Simulation summary

orthorhombic PdLaBaSe3 (Cmcm, no. 63) | r2SCAN+rVV10 | normalized first moment of the occupied Pd 4d projected density of states about EF -2.24 eV | occupation n_4p per Se atom 4.8 | normalized first moment of the occupied Se 4p projected density of states about EF -2.41 eV
C10H20F2N2O2Si2 (P21/c) | r2SCAN+rVV10 | effective mass of electrons 14.00 mₑ
monoclinic WMgO4 (C2/c, no. 15) | r2SCAN+rVV10 | linear pressure coefficient of Eg -66.7 meV/GPa | calculated band gap volume deformation potential 2.80 eV | calculated dE_g^dir/d ln V 2.80 eV | hydrostatic bulk modulus 42.0 GPa; vs measured: WMgO4 (wolframite, P2/c): pressure slope of the gap 13 meV/GPa (single crystal, direct gap, approximate slope, up to 10 GPa, optical absorption), bulk modulus 160 GPa (powder, high-pressure x-ray diffraction)
Rb2NaInO3 (Cmme) | HSE06 | calculated E_gap 3.25 eV